Calculated properties

Ru$_2$CoNi$_2$Si$_{10}$ (R3m), pressure: 8 GPa by r2SCAN => lattice constant a 3.763 Å, lattice constant c 47.87 Å, density 5.595 g/cm³, mean distance to the nearest neighbour 2.292 Å, shortest distance from Co to its first shell of neighbours 2.228 Å, longest distance from Co to its first shell of neighbours 2.311 Å
CoNi$_3$Si$_8$ (Cmmm), uniaxial [010] strain of +3% by PBE => density of states within about 0.4 eV of the Fermi level 0.207 states/eV per atom
PbSnF4 (C2221) by r2SCAN => longest distance from Sn to its first shell of neighbours 2.281 Å
LiBiCr$_4$O$_8$ (I-4m2), uniaxial [100] strain of +3.6% by PBEsol => lattice constant c 8.167 Å, density 5.893 g/cm³, mean distance to the nearest neighbour 1.999 Å, shortest distance from Bi to its first shell of neighbours 2.161 Å, longest distance from Bi to its first shell of neighbours 2.183 Å, mean transverse strain -1.581 %
Hg$_2$SeTe (P3m1) by PBEsol => bulk modulus 45 GPa
HfWN$_2$ (P3m1) by r2SCAN => density of states within about 0.2 eV of the Fermi level 0.233 states/eV per atom, mean Fermi velocity 2.287 10⁵ m/s
InAl$_2$AsP$_2$ (Cm) by HSE06@PBE => theoretical band gap 2.2 eV
CuBi (P6$_3$/mmc), uniaxial [1-100] strain of +1.2% by PBEsol => density of states within about 0.2 eV of the Fermi level 0.400 states/eV per atom, mean Fermi velocity 8.848 10⁵ m/s, energy relative to the unstrained cell 0.545 meV/atom, uniaxial stress, positive in tension 0.824 GPa
Pb$_2$Nb$_2$O$_7$ (Fd-3m), under biaxial strain of -0.8% in the (001) plane by PBE (remark: doubtful) => hole mass (harmonic mean over directions) 1.865 m_e
MgMnCr$_4$O$_8$ (I-4m2) by PBE+U => volume 11 Å³ per atom
CdZnS$_2$ (R3m) by PBE => hole mass (harmonic mean over directions) 0.353 m_e
MoRh (R-3m) by PBEsol => volume 14 Å³ per atom
Li$_2$CuAs (Fm-3m) by r2SCAN+D3(BJ) => volume 13 Å³ per atom
ScInN$_2$ (R-3m), under biaxial strain of -1.6% in the (0001) plane by r2SCAN => mean electronic relative permittivity 7.953
ZrPdGe2Si2 (C2) by PBEsol => formation energy -0.3 eV per atom
In$_2$PAs (F-43m), under biaxial strain of -0.8% in the (001) plane by GFN1-xTB (tight binding) => energy relative to the unstrained cell 0.646 meV/atom, mean in-plane stress, positive in tension -0.479 GPa
ScGaAlN$_3$ (Imm2), +2% biaxial (001) strain at constant perpendicular cell length by PBE => theoretical band gap 1.7 eV
Ba$_2$BiTaO$_6$ (Amm2) by r2SCAN => volume 17 Å³ per atom
hexagonal WO$_3$ (P6/mmm), pressure: 10 GPa by PBE => volume 15 Å³ per atom; vs experiment: WO3 (P6/mmm) at ambient pressure: volume = 14.99 Å³/atom (diffraction)
GaB2PAs2 (P3m1) by LDA => volume 16 Å³ per atom
monoclinic Pt3TeSSe4 (Cm), 3 GPa by r2SCAN+D3(BJ) => volume 20 Å³ per atom
α-Ga$_2$O$_3$, uniaxial [0001] strain of +2% by LDA => theoretical smallest direct gap 2.924 eV; vs experiment: unstrained Ga2O3 (α (corundum), R-3c): smallest direct gap = 5.3 eV
Cu$_3$CTe (Pmmm) by PET-OMAD-S (machine-learned potential) => shear modulus (Hill average) 28.44 GPa, Young's modulus (Hill average) 77.99 GPa
YVAs$_2$ (P4/mmm), under biaxial strain of -3% in the (001) plane by MACE-MPA-0 (machine-learned potential) => volume 20 Å³ per atom
HfO2 (P42/nmc) by vdW-DF2 => theoretical band gap 4.5 eV; vs experiment: HfO2 (amorphous): band gap = 5.7 eV (electron energy loss spectroscopy)
WMoS3Se (Cm), -0.75% biaxial strain in the (100) plane by PBE+D3(BJ) => hole mass (harmonic mean over directions) 0.789 m_e, energy relative to the unstrained cell 1.837 meV/atom, mean in-plane stress, positive in tension -2.088 GPa
Al$_2$PAs (R3m), under biaxial strain of -1.2% in the (11-20) plane by PBE+D4 => theoretical smallest direct gap 2.164 eV
TiNbGe2Si2 (C2), +1% uniaxial strain along [100], other dimensions held by PBEsol => density of states within about 0.2 eV of the Fermi level 0.279 states/eV per atom, energy relative to the unstrained cell 1.456 meV/atom, uniaxial stress, positive in tension 3.150 GPa
anti-CdCl2-type Cs$_2$O, -2.25% biaxial (0001) strain at constant perpendicular cell length by HSE06@PBE => theoretical smallest direct gap 3.081 eV; vs experiment: unstrained Cs2O (R-3m): smallest direct gap = 2.2 eV (powder, 4.2 K, optical absorption)
CuVS$_2$ (P-3m1) by r2SCAN (remark: not the ground state) => magnetic moment 0.5 μB per atom
YAl$_2$Ge$_2$ (P-3m1) by revPBE => formation energy -0.4 eV per atom
GeZrO$_3$ (Amm2), in the unit cell of GeSnO$_3$ by PW91 => hole mass (harmonic mean over directions) 0.790 m_e